Relaxed structures from a DFT study of Fe on Ti's site in SrTiO3 (Pm-3m)

They can include metastable forms and reference structures, such as a clean host or a free molecule. Learned potentials proposed many of the starting structures, and made any amorphous part.

A periodic cell (FeO36Sr12Ti11, charge +2, net moment 8 μB), relaxed in DD-RSH-CAM with forces of up to 0.20 eV/Å left:
60
Lattice="3.9067 7.8133 3.9067 3.9067 3.9067 -7.8133 -3.9067 7.8133 -3.9067" pbc="T T T"
Ti 1.904 9.78 -9.79
Sr 3.794 7.878 -7.908
O 1.951 5.867 -7.816
O -1.933 9.794 -7.815
O 1.97 9.774 -7.818
Sr -0.028 11.679 -7.771
Sr 3.903 11.713 -7.798
O 1.967 13.773 -7.767
Ti -2.006 9.755 -5.987
O 2.046 3.939 -5.89
Ti 1.829 5.838 -5.915
O 3.904 5.82 -5.854
O 0.014 5.887 -5.851
O 5.775 7.795 -5.875
O 0.045 9.718 -5.877
Ti 1.921 9.754 -5.867
O 3.922 9.844 -5.863
Ti 5.793 9.892 -5.879
O 1.94 11.737 -5.856
Ti 1.919 13.683 -5.857
O 3.932 13.673 -5.856
Ti 5.823 13.723 -5.881
O 3.926 17.551 -5.872
O -1.957 7.842 -5.766
O 2.083 7.774 -5.845
O 0.017 13.677 -5.83
O 1.959 15.652 -5.807
Sr 0.085 11.758 -3.964
O 1.946 5.819 -3.865
Sr 0.033 7.782 -3.928
O 1.978 9.749 -3.908
O 5.875 9.701 -3.921
O -1.93 9.801 -3.908
Sr 3.831 11.73 -3.929
O 1.965 13.7 -3.881
Sr 3.871 15.626 -3.938
Sr 3.823 7.836 -3.836
O 0.017 1.964 -1.96
O -1.947 3.902 -1.95
Ti 1.921 5.851 -1.991
O -2.001 7.803 -2.03
Ti 5.837 9.734 -2.01
Ti 1.928 9.778 -1.951
O 3.952 9.791 -1.962
O 1.986 11.726 -1.97
O 2.004 3.859 -1.857
O 0.026 5.856 -1.923
O 1.996 7.789 -1.904
O 0.073 9.765 -1.942
O 0.015 13.657 -1.932
Ti 1.875 13.663 -1.948
Fe -1.844 9.676 -1.843
Sr 3.876 7.814 -0.038
O 1.982 9.78 0.004
Sr 0.029 11.723 0.028
Sr 3.855 11.717 -0.025
O 1.981 13.633 0.003
O 1.964 5.761 0.071
O 1.985 7.82 1.945
Sr 3.846 7.774 3.847

A periodic cell (FeO36Sr12Ti11, charge +1, net moment 3 μB), relaxed in DD-RSH-CAM with forces of up to 0.11 eV/Å left:
60
Lattice="3.9067 7.8133 3.9067 3.9067 3.9067 -7.8133 -3.9067 7.8133 -3.9067" pbc="T T T"
O 1.954 7.831 -9.764
O 0.001 9.777 -9.764
O 1.946 15.577 -9.771
Ti 1.974 9.695 -9.74
O 1.95 13.681 -7.869
Sr 3.865 15.569 -7.852
Sr -0.007 7.811 -7.802
O -1.958 9.755 -7.793
O 1.948 9.776 -7.821
Sr 0.034 11.762 -7.84
Sr 3.869 11.755 -7.849
O 0.018 5.849 -5.863
O 3.961 5.847 -5.86
Ti 1.873 5.869 -5.857
O 1.962 7.807 -5.871
Ti -1.951 9.775 -5.936
O -0.003 9.762 -5.855
Ti 1.946 9.767 -5.85
O 3.911 9.759 -5.855
O 1.96 11.724 -5.87
O 3.912 13.674 -5.866
Ti 5.858 13.667 -5.86
O 1.954 15.632 -5.866
Ti 1.947 13.663 -5.781
Sr 0.011 3.903 -3.911
O -1.954 5.868 -3.907
O 1.961 5.858 -3.911
Sr 3.933 7.772 -3.943
Sr -3.87 7.868 -3.87
Sr -0.028 7.856 -3.87
O -1.951 9.758 -3.854
O 1.946 9.768 -3.905
O 5.859 9.759 -3.905
Sr -0.038 11.677 -3.879
Sr 3.893 11.718 -3.904
O 1.956 13.683 -3.927
O 5.862 13.669 -3.912
O -0.007 5.869 -1.961
Ti 1.958 5.86 -1.963
O 3.909 5.863 -1.96
Fe -1.951 9.771 -1.955
O -0.048 9.778 -1.954
Ti 2.024 9.756 -1.956
O 3.888 9.777 -1.951
Ti 5.913 9.766 -2.012
O 1.95 11.727 -1.954
O 5.863 11.714 -1.952
O -0.001 13.664 -1.956
O 1.945 3.902 -1.946
O 1.945 7.817 -1.945
O -1.946 7.873 -1.949
Ti 1.895 13.673 -1.894
O 1.953 15.619 -1.949
Sr 0.038 3.869 0.036
O 1.958 5.851 0.004
Sr 3.909 7.814 -0.011
O 1.952 9.769 0.006
Ti 1.928 5.916 1.927
O 1.952 7.793 1.951
O 3.9 9.764 1.959
